First-principles data

* LaTeCl (space group Pmmn): rVV10 frequency of the highest optical mode at Γ in the computed cell 201.8 cm⁻¹
* HfPbO4 (space group I41md): DFT (PBEsol) frequency of the highest optical mode at Γ in the computed cell 730.1 cm⁻¹
* GaBr2 (gallium bromide) (space group C2/m, no. 12): PET-OMat-S+D3(BJ) (machine-learned potential) frequency of the highest optical mode at Γ in the computed cell 308.0 cm⁻¹
* LaSeO (space group Cmce, no. 64): MACE-MPA-0 (machine-learned potential) frequency of the highest optical mode at Γ in the computed cell 434.6 cm⁻¹
* Al4N2PAs (space group I-4, no. 82): DFT (PBEsol) frequency of the highest optical mode at Γ in the computed cell 615.9 cm⁻¹
* Na3BiSb2Te6 (space group C2/m, no. 12): DFT (r2SCAN) frequency of the highest optical mode at Γ in the computed cell 157.9 cm⁻¹, enthalpy of mixing ΔH_mix from the R-3m end members NaBiTe2 and NaSbTe2 0.790 meV per atom
* Ruddlesden-Popper Ba2SnO4: DFT (PBEsol) frequency of the highest optical mode at Γ in the computed cell 699.2 cm⁻¹
* AgInSnTe3Se (space group P1, no. 1): hybrid DFT (HSE06) frequency of the highest optical mode at Γ in the computed cell 217.4 cm⁻¹, enthalpy of mixing ΔH_mix from the I-4 end members AgInSnTe4 and AgInSnSe4 5.128 meV per atom
* CsKRb2Li4Te4 (space group I4mm, no. 107): DFT (r2SCAN) frequency of the highest optical mode at Γ in the computed cell 318.4 cm⁻¹, enthalpy of mixing ΔH_mix from the P4mm end members CsRbLi2Te2 and KRbLi2Te2 2.066 meV per atom
* Bi2Te3 (space group Pnma): PET-OMAD-S+D3(BJ) (machine-learned potential) frequency of the highest optical mode at Γ in the computed cell 139.6 cm⁻¹
* Sn2Pb2S3Se (space group Cm, no. 8): PET-OMat-S (machine-learned potential) frequency of the highest optical mode at Γ in the computed cell 208.3 cm⁻¹
* RbFeSe2 (rubidium iron selenide) (space group C2/c, no. 15), +1.6% biaxial strain in the (010) plane: DFT (r2SCAN) frequency of the highest optical mode at Γ in the computed cell 293.4 cm⁻¹, largest local spin magnetic moment μ_spin 3.460 μ_B, strain energy 2.195 meV per atom, mean in-plane stress (negative in compression) 0.701 GPa; vs measured: unstrained RbFeSe2 (C2/c): ordered moment = 2.66 μB (powder, for Fe, neutron diffraction)
* La2LuScO6 (lanthanum lutetium scandium oxide) (space group P21/c, no. 14): DFT (PBEsol) frequency of the highest optical mode at Γ in the computed cell 639.6 cm⁻¹, enthalpy of mixing ΔH_mix from the Pnma end members LaLuO3 and LaScO3 6.044 meV per atom
* NaLiClBr (space group Pmm2, no. 25): PET-OMAD-S (machine-learned potential) frequency of the highest optical mode at Γ in the computed cell 324.5 cm⁻¹, enthalpy of mixing ΔH_mix from the P-4m2 end members Li2ClBr and Na2ClBr 9.992 meV per atom
* intermetallic Mn3Pt (space group Pm-3m, no. 221): HISS (remark: doubtful) frequency of the highest optical mode at Γ in the computed cell 300.0 cm⁻¹
* CaTaVO6 (calcium tantalum vanadium oxide) (space group Cm, no. 8): MACE-MPA-0 (machine-learned potential) frequency of the highest optical mode at Γ in the computed cell 848.8 cm⁻¹
* intermetallic NaLi2Bi (space group Immm, no. 71): WC frequency of the highest optical mode at Γ in the computed cell 337.9 cm⁻¹
* SrLaAgS3 (strontium lanthanum silver sulfide) (space group C2/m, no. 12): DFT (r2SCAN) frequency of the highest optical mode at Γ in the computed cell 295.1 cm⁻¹
* SbAsO2F2 (space group P1): SevenNet-l3i5+D3(BJ) (machine-learned potential) frequency of the highest optical mode at Γ in the computed cell 743.4 cm⁻¹, enthalpy of mixing ΔH_mix from the P21 end members AsOF and SbOF 6.355 meV per atom
* CsRbCdZnF6 (space group F-43m, no. 216): DFT (r2SCAN) frequency of the highest optical mode at Γ in the computed cell 477.9 cm⁻¹, enthalpy of mixing ΔH_mix from the Fm-3m end members Rb2CdZnF6 and Cs2CdZnF6 2.895 meV per atom
* Sr3CaO4 (strontium calcium oxide) (space group Pm-3m, no. 221): DFT (r2SCAN) frequency of the highest optical mode at Γ in the computed cell 347.9 cm⁻¹, enthalpy of mixing ΔH_mix from the Fm-3m end members SrO and CaO 37.44 meV per atom
* Sr3Al2As4 (strontium aluminum arsenide) (space group C2/c, no. 15): DFT (PBEsol) frequency of the highest optical mode at Γ in the computed cell 343.8 cm⁻¹
* intermetallic BaMn2Pb2 (space group Fmmm, no. 69): MACE-MPA-0 (machine-learned potential) frequency of the highest optical mode at Γ in the computed cell 157.9 cm⁻¹
* Ga3AlSb3As (space group Cm): hybrid DFT (HSE06) frequency of the highest optical mode at Γ in the computed cell 336.4 cm⁻¹